Relaxed structures from a DFT study of Rh on La's site in La2O3 (P-3m1)

They can include metastable forms and reference structures, such as a clean host or a free molecule. Learned potentials proposed many of the starting structures, and made any amorphous part.

A periodic cell (23 La, 36 O and 1 Rh atoms, charge -3, net moment 1 μB), relaxed in DD-RSH-CAM with forces of up to 0.10 eV/Å left:
60
Lattice="7.8705 0 -6.1266 -3.9353 6.8161 -6.1266 3.9353 6.8161 6.1266" pbc="T T T"
O 1.95 5.577 -8.372
O 5.93 5.717 -8.274
La 5.967 8.02 -7.789
La 3.94 4.487 -7.662
La 1.864 7.803 -7.675
O 3.861 9.003 -7.4
O 5.553 3.444 -6.28
O 0.037 6.617 -6.208
O 6.179 10.253 -6.139
O 3.805 6.429 -6.035
La 3.909 9.066 -4.816
La 5.765 5.603 -4.665
La 7.859 9.05 -4.675
La 3.945 2.203 -4.56
La -1.948 5.645 -4.612
La 1.938 5.638 -4.631
La -0.017 9.242 -4.638
La 5.99 12.48 -4.648
Rh 8.833 2.825 -4.181
O 5.837 7.906 -4.116
O 1.967 7.957 -4.107
O 3.984 11.309 -4.119
O 7.778 4.628 -4.035
O -1.867 7.865 -4.046
O 7.937 11.328 -3.955
O 5.733 0.997 -3.855
O 3.878 4.449 -3.881
O -0.028 4.487 -3.875
O 7.807 9.006 -2.272
O 0.087 9.088 -2.257
O 3.929 9.053 -2.308
O 1.914 5.704 -2.212
O 5.881 5.673 -2.239
O 2.047 12.49 -2.231
O 3.883 2.213 -2.053
O -0.008 2.273 -2.072
O 9.753 5.744 -2.138
La 7.853 4.505 -1.67
La 1.992 7.949 -1.591
La 5.86 7.933 -1.6
La 3.935 11.287 -1.592
La -0.024 11.387 -1.552
La 3.898 4.535 -1.494
La 9.791 8.009 -1.463
La 1.894 1.067 -1.433
La 0.006 4.539 -1.445
O 0.083 13.304 -0.156
O 0.071 6.899 -0.077
O 3.957 6.903 -0.067
O 2.133 3.655 -0.045
O 7.795 6.911 -0.027
O 2.056 10.15 -0.034
O 5.777 10.158 -0.039
O 5.675 3.628 0.086
La 1.946 5.682 1.547
La 5.945 5.695 1.477
La 3.934 9.076 1.536
O 3.957 4.687 2.193
O 1.987 7.976 2.221
O 5.868 7.965 2.249

A periodic cell (23 La, 36 O and 1 Rh atoms, charge -4), relaxed in DD-RSH-CAM with forces of up to 0.18 eV/Å left:
60
Lattice="7.8705 0 -6.1266 -3.9353 6.8161 -6.1266 3.9353 6.8161 6.1266" pbc="T T T"
O 1.969 5.562 -8.375
O 5.938 5.761 -8.293
La 5.881 8.113 -7.841
La 3.975 4.509 -7.668
La 1.865 7.784 -7.654
O 3.793 8.968 -7.138
O 5.556 3.443 -6.273
O 0.082 6.602 -6.227
O 6.189 10.284 -6.125
O 3.82 6.341 -6.031
La 3.927 9.099 -4.775
La 5.805 5.598 -4.667
La 7.888 9.051 -4.686
La -1.925 5.669 -4.609
La 1.967 5.661 -4.646
La -0.032 9.309 -4.622
La 6.006 12.488 -4.648
La 3.961 2.212 -4.545
O -1.831 7.89 -4.092
O 5.864 7.917 -4.134
O 1.966 8.006 -4.123
O 3.98 11.349 -4.101
Rh 8.874 2.814 -3.971
O 7.785 4.552 -4.006
O 7.963 11.341 -3.974
O -0.007 4.502 -3.888
O 3.909 4.461 -3.874
O 5.734 0.982 -3.838
O 5.93 5.707 -2.265
O 1.948 5.775 -2.27
O 7.821 9.035 -2.299
O 3.948 9.076 -2.275
O 0.105 9.106 -2.214
O 2.036 12.511 -2.201
O -0.019 2.292 -2.077
O 9.715 5.768 -2.102
O 3.92 2.208 -2.043
La 7.857 4.427 -1.671
La 5.895 7.938 -1.591
La 2.002 7.973 -1.589
La 3.933 11.32 -1.58
La -0.065 11.415 -1.554
La 0.072 4.581 -1.474
La 3.927 4.564 -1.506
La 9.791 8.019 -1.471
La 1.898 1.129 -1.427
O 2.128 3.708 -0.281
O 0.039 13.341 -0.157
O 4.022 6.936 -0.079
O 0.193 6.82 -0.004
O 7.772 7.025 0.02
O 2.079 10.161 -0.004
O 5.793 10.173 -0.026
O 5.624 3.743 0.102
La 5.944 5.744 1.488
La 3.937 9.082 1.53
La 1.904 5.643 1.555
O 3.964 4.742 2.208
O 2.004 7.967 2.217
O 5.868 8.01 2.286

A periodic cell (23 La, 36 O and 1 Rh atoms, charge +4), relaxed in DD-RSH-CAM with forces of up to 0.30 eV/Å left:
60
Lattice="7.8705 0 -6.1266 -3.9353 6.8161 -6.1266 3.9353 6.8161 6.1266" pbc="T T T"
O 1.825 5.738 -8.216
O 5.881 5.487 -8.095
La 3.739 4.601 -7.626
La 5.883 7.831 -7.498
La 1.882 7.958 -7.452
O 5.742 10.129 -6.372
O 2.311 10.192 -6.417
O 3.91 7.024 -6.218
O 1.972 3.482 -6.11
O -0.123 6.917 -6.112
O 7.747 6.887 -6.067
O 7.815 0.39 -5.945
O 6.458 2.837 -5.888
Rh 7.859 1.902 -4.856
La 5.937 5.878 -4.564
La 3.855 9.124 -4.57
La 7.903 9.123 -4.572
La 4.115 2.281 -4.522
La -2.033 5.581 -4.47
La 1.946 5.599 -4.505
La -0.287 8.877 -4.518
La 5.848 12.615 -4.466
O 7.946 4.593 -4.095
O 4.064 4.583 -4.029
O -0.022 4.568 -3.913
O 1.886 7.882 -3.95
O 5.873 8.066 -3.91
O 3.912 11.384 -3.901
O 7.746 11.399 -3.916
O 6.282 1.208 -3.759
O -2.411 7.853 -3.771
O 7.93 3.314 -3.593
O 0.064 2.236 -2.323
O 9.992 5.711 -2.256
O 6.02 5.805 -2.206
O -0.086 8.926 -2.209
O 1.818 12.491 -2.201
O 3.958 2.339 -2.137
O 3.855 9.085 -2.063
O 7.924 9.154 -2.085
O 2.031 5.528 -1.997
La 1.974 1.116 -1.574
La 4.183 4.616 -1.567
La 9.897 7.969 -1.562
La -0.032 11.156 -1.614
La 1.927 7.875 -1.536
La 5.91 8.079 -1.489
La 3.8 11.373 -1.479
La 0.002 4.382 -1.417
La 8.005 4.704 -1.388
O 8.116 6.739 0.019
O 1.776 10.353 0.014
O 4.017 6.755 0.075
O 1.421 2.761 0.271
La 5.896 5.694 1.539
La 2.142 5.803 1.492
La 4.03 9.103 1.489
O 3.932 4.359 1.974
O 1.995 7.992 2.092
O 6.062 7.961 2.09

A periodic cell (23 La, 36 O and 1 Rh atoms, charge +4, net moment 2 μB), relaxed in DD-RSH-CAM with forces of up to 0.37 eV/Å left:
60
Lattice="7.8705 0 -6.1266 -3.9353 6.8161 -6.1266 3.9353 6.8161 6.1266" pbc="T T T"
O 1.823 5.749 -8.225
O 5.882 5.488 -8.111
La 3.734 4.618 -7.638
La 5.889 7.828 -7.499
La 1.892 7.972 -7.469
O 5.754 10.111 -6.37
O 2.299 10.191 -6.407
O 3.903 7.036 -6.239
O 1.967 3.488 -6.12
O -0.13 6.922 -6.12
O 7.752 6.879 -6.07
O 7.817 0.372 -5.911
O 6.503 2.861 -5.869
Rh 7.861 1.904 -4.87
La 3.858 9.121 -4.564
La 7.897 9.124 -4.573
La 4.107 2.276 -4.529
La -2.03 5.582 -4.48
La 1.95 5.602 -4.519
La 5.963 5.86 -4.549
La -0.278 8.881 -4.527
La 5.837 12.607 -4.476
O 4.067 4.58 -4.042
O 7.951 4.612 -4.031
O 1.886 7.881 -3.951
O -0.02 4.563 -3.922
O 5.879 8.057 -3.905
O 3.907 11.381 -3.905
O 7.747 11.403 -3.921
O 6.265 1.214 -3.775
O -2.416 7.872 -3.784
O 7.925 3.324 -3.52
O 0.056 2.225 -2.324
O 10.007 5.717 -2.238
O 6.012 5.804 -2.187
O -0.081 8.921 -2.214
O 1.821 12.496 -2.203
O 3.951 2.338 -2.147
O 3.851 9.084 -2.061
O 7.928 9.162 -2.077
O 2.03 5.525 -2.014
La 1.977 1.116 -1.58
La 4.174 4.618 -1.566
La 9.891 7.966 -1.566
La -0.019 11.154 -1.612
La 1.93 7.863 -1.536
La 5.903 8.078 -1.481
La 3.805 11.374 -1.483
La 0.009 4.382 -1.436
La 8.004 4.695 -1.39
O 8.118 6.758 0.016
O 1.778 10.35 0.019
O 4.008 6.749 0.074
O 1.415 2.789 0.268
La 5.891 5.687 1.535
La 2.127 5.774 1.506
La 4.022 9.091 1.484
O 3.934 4.356 1.977
O 1.983 7.978 2.098
O 6.06 7.961 2.086

A periodic cell (23 La, 36 O and 1 Rh atoms, charge +6, net moment 4 μB), relaxed in DD-RSH-CAM with forces of up to 0.19 eV/Å left:
60
Lattice="7.8705 0 -6.1266 -3.9353 6.8161 -6.1266 3.9353 6.8161 6.1266" pbc="T T T"
O 5.876 5.515 -8.172
O 1.834 5.778 -8.241
La 3.759 4.624 -7.674
La 5.887 7.822 -7.492
La 1.809 7.975 -7.405
O 5.74 10.135 -6.356
O -0.101 6.973 -6.169
O 3.956 6.999 -6.168
O 7.755 6.734 -6.052
O 7.911 0.276 -5.971
O 2.118 3.386 -6.015
O 6.563 2.817 -5.854
Rh 7.988 1.81 -4.829
La 3.865 2.271 -4.597
La -2.041 5.557 -4.557
La 5.905 5.93 -4.573
La 3.874 9.142 -4.559
La 7.9 9.143 -4.582
La 2.014 5.622 -4.546
La -0.204 8.875 -4.491
La 5.858 12.614 -4.481
O 0.012 4.606 -3.973
O 4.098 4.564 -4.048
O 1.904 7.917 -3.964
O 3.901 11.421 -3.957
O 7.92 4.466 -3.887
O 5.881 8.081 -3.919
O 7.737 11.397 -3.94
O 6.495 1.258 -3.808
O -2.387 7.84 -3.783
O 8.002 3.294 -3.418
O -0.002 2.304 -2.255
O 9.915 5.694 -2.267
O 3.924 2.3 -2.207
O 6.027 5.815 -2.199
O -0.079 8.903 -2.173
O 1.8 12.47 -2.203
O 2.064 5.563 -2.079
O 3.881 9.129 -2.063
O 7.934 9.171 -2.108
La 1.927 1.091 -1.582
La 0.028 4.529 -1.56
La 4.189 4.583 -1.614
La 9.865 7.921 -1.613
La -0.081 11.16 -1.599
La 1.973 7.902 -1.54
La 5.919 8.091 -1.507
La 3.783 11.411 -1.526
La 7.968 4.762 -1.226
O 6.162 3.373 -0.273
O 8.115 6.842 0.043
O 1.801 10.34 0.04
O 3.923 6.739 0.101
O 1.385 2.758 0.36
La 2.125 5.818 1.45
La 5.813 5.662 1.547
La 3.973 9.124 1.495
O 3.883 4.347 2.01
O 5.936 7.933 2.121
O 1.978 7.977 2.092

A periodic cell (24 La and 36 O atoms), relaxed in DD-RSH-CAM with forces of up to 0.16 eV/Å left:
60
Lattice="7.8705 0 -6.1266 -3.9353 6.8161 -6.1266 3.9353 6.8161 6.1266" pbc="T T T"
O 1.967 5.663 -8.292
O 5.898 5.658 -8.306
O 3.938 9.069 -8.313
La 3.933 4.519 -7.653
La 5.894 7.93 -7.65
La 1.972 7.942 -7.649
O 5.916 3.384 -6.127
O -0.013 6.805 -6.132
O 3.94 6.819 -6.132
O 7.858 6.792 -6.125
O 1.987 10.196 -6.137
O 5.883 10.197 -6.134
O 7.862 13.614 -6.125
La 7.87 2.247 -4.608
La 3.933 2.259 -4.608
La -1.977 5.657 -4.604
La 1.966 5.663 -4.608
La 5.916 5.662 -4.605
La -0.005 9.056 -4.607
La 3.93 9.072 -4.612
La 7.87 9.069 -4.605
La 5.891 12.486 -4.606
O 5.898 1.118 -3.954
O -0.001 4.521 -3.969
O 3.935 4.536 -3.959
O 7.88 4.523 -3.959
O -1.967 7.924 -3.956
O 1.964 7.928 -3.95
O 5.901 7.934 -3.951
O 3.929 11.344 -3.952
O 7.859 11.339 -3.956
O -0.003 2.253 -2.19
O 3.931 2.261 -2.175
O 1.96 5.66 -2.174
O 5.908 5.661 -2.168
O 9.844 5.658 -2.185
O -0.004 9.066 -2.172
O 3.931 9.071 -2.162
O 7.875 9.065 -2.174
O 1.961 12.482 -2.176
La 1.968 1.125 -1.528
La -0.012 4.523 -1.53
La 3.934 4.534 -1.527
La 7.877 4.515 -1.525
La 1.964 7.934 -1.528
La 5.902 7.934 -1.53
La 9.842 7.924 -1.525
La 0.001 11.336 -1.526
La 3.932 11.346 -1.536
O 1.96 3.376 0.002
O 3.94 6.784 0.001
O 7.887 6.796 0.002
O 1.943 10.218 -0.001
O 5.92 10.211 -0.003
La 1.976 5.658 1.515
La 5.901 5.661 1.518
La 3.937 9.067 1.513
O 3.941 4.516 2.168
O 1.973 7.933 2.16
O 5.899 7.934 2.164
